First-principles data

Pb3Te4 (R-3m, rhombohedral) was studied in r²SCAN+rVV10, where its mass density equals 7.88 g/cm^3, its E_compound − E_competing phases equals 133 meV/atom, its atomisation energy per atom equals 3.02 eV/atom and its D(EF) equals 0.60 per eV per atom. In the lab, TiB (Pnma) shows a volume of 10.67 Å³/atom (diffraction). Within r²SCAN+rVV10, TiB (Cmcm, orthorhombic) is found to have a volume per atom of 10.5 Å3/atom. Within r²SCAN+rVV10, Hf2Zr3N4 (C2/m, monoclinic) is found to have a G-modulus of 121 GPa and a Young's modulus of 309 GPa. Re4As6Se3 (R3m, rhombohedral) was studied in r²SCAN+rVV10, where its mass density equals 9.53 g/cm^3, its E_compound − E_competing phases equals -17 meV/atom and its atomisation energy per atom equals 4.74 eV/atom. Within r2SCAN meta-GGA, Ba3Co10O17 (R-3m, rhombohedral) is found to have a ΔHf of -1.67 eV/atom. Within r2SCAN meta-GGA, Y3As2Te (P-3m1, trigonal) is found to have a ΔHf of -1.79 eV/atom. Within r2SCAN meta-GGA, IrIn3 (Pnma) is found to have a magnetic moment per atom of 0.00 μ_B/atom. Within r2SCAN meta-GGA, In2O3 (Pnma) is found to have a magnetic moment per atom of 0.00 μ_B/atom. Within r2SCAN meta-GGA, the Ta2AlC MAX phase(0001) surface (P6_3/mmc, hexagonal) (remark: on the Al side of (0001), next to Al) is found to have an adsorption energy ΔE_ads of H2O dissociated into neighboring fragments, calculated with r2SCAN of -1.90 eV. the BaLa2Te4(100) surface (I-42d, tetragonal) was studied in the study of adsorption in HSE06 (starting from r²SCAN+rVV10's structures) (remark: at this coverage), where its Ead of H using HSE06 equals 1.04 eV. Within r2SCAN meta-GGA, an interstitial O atom (O_i) in HfTaN2 (Pbcm, orthorhombic) is found to have a binding energy (BE) of one additional O atom of 0.61 eV, a V(host + one O atom) − V(host) of 10.9 Å^3 and a change in the cell's net magnetic moment due to a single oxygen interstitial of 0.00 μB. Y4GeS3 (I4/mmm) was studied in r²SCAN+rVV10, where its mass density equals 4.93 g/cm^3, its E_compound − E_competing phases equals -8 meV/atom, its atomisation energy per atom equals 5.91 eV/atom and its D(EF) equals 0.30 per eV per atom. Ag8Hg8CoSb7Se16 (P1) was studied in r²SCAN+rVV10, where its volume per atom equals 24.8 Å3/atom. Within r2SCAN meta-GGA, the enargite Cu3AsS4(210) surface is found to have an E_surf of 0.30 J m-2. An interstitial Cl atom (Cl_i) in MgCdGe2As4 (I-4, tetragonal) was studied in the study of a defect (r²SCAN+rVV10, against HSE06's band edges), where its E_f(defect) at EF = (EV + EC)/2 for the most favorable chemical potentials equals 3.19 eV and its interstitial formation energy at mid-gap (elemental reference) equals 0.47 eV. Within r²SCAN+U+rVV10, the BaGd2NiO5(013) surface (Immm, orthorhombic) is found to have an E_surf of 1.23 J m-2. Lu2NiAg (P4/mmm, tetragonal) was studied in r2SCAN meta-GGA, where its G-modulus equals 36 GPa and its Young's modulus equals 95 GPa. Within r2SCAN meta-GGA, a neutral vacant N site (Va_N) in La5N4F (Immm, orthorhombic) (nitrogen chemical potential at its upper limit) is found to have a defect formation enthalpy ΔHf of 3.57 eV. the C3H3O3N7(-111) surface (P-1, triclinic) was studied in r²SCAN+rVV10, where its E_surf equals 0.19 J m-2. Within r2SCAN meta-GGA, AgCdGaTe3 (C2221) is found to have a G-modulus of 16 GPa and a Young's modulus of 43 GPa. The (101) surface of CaRuO4 (Pbcn) was studied in r2SCAN meta-GGA, where its E_surf equals 0.53 J m-2. Within r2SCAN meta-GGA, the ThFe4Co(10-11) surface (P-6m2, hexagonal) is found to have an E_surf of 2.06 J m-2. Within r²SCAN+rVV10, Ge2Te3 (P-31m, trigonal) is found to have a G-modulus of 14 GPa and a Young's modulus of 36 GPa. the Cu2ZnGeTe3S(100) surface (Cm, monoclinic) was studied in r2SCAN meta-GGA, where its E_surf equals 0.39 J m-2. Sc4Ni2In5 (P2/m, monoclinic) was studied in r2SCAN meta-GGA, where its ΔHf equals -0.54 eV/atom. CuCdAlS3 (Cm, monoclinic) was studied in HSE06 hybrid DFT, where its calculated smallest direct gap equals 1.97 eV and its calculated energy gap including spin-orbit interaction equals 1.97 eV. Within r2SCAN meta-GGA, the Ti3Nb2C5(31-2) surface (C2/m, monoclinic) is found to have a WF of 3.81 eV. Within an estimate of Ce³⁺'s light (r²SCAN+U ΔSCF and a learned potential's force constants, scaled to measurement), Sr2Ca(PO4)2 (R-3m, rhombohedral) is found to have an estimated Ce³⁺ 5d→4f emission energy of 3.85 eV. Within r²SCAN+rVV10, the ThFe2SiC(111) surface (Cmcm, orthorhombic) is found to have an E_surf of 2.36 J m-2. NaTbSe2 (I4_1/amd, tetragonal) was studied in r2SCAN meta-GGA, where its average electron effective mass equals 0.37 m_e. Within a hydrogen-like model (on r²SCAN's band mass), Nb on Y's site in Y5ScN6 (C2/m) (remark: a hydrogen-like estimate) is found to have an EC − ED (HSE06) of 0.00 eV and a HSE06 energy separation between the deepest defect level and the nearest band edge of 0.00 eV. Rh2VSn (I4/mmm, tetragonal) was studied in r2SCAN meta-GGA, where its max. atomic moment equals 1.81 μB, its μ0M equals 0.00 T, its Fermi-level spin polarization magnitude equals 0.00 % and its ferromagnetic stabilization energy relative to the lowest competing magnetic order equals -8 meV per magnetic atom.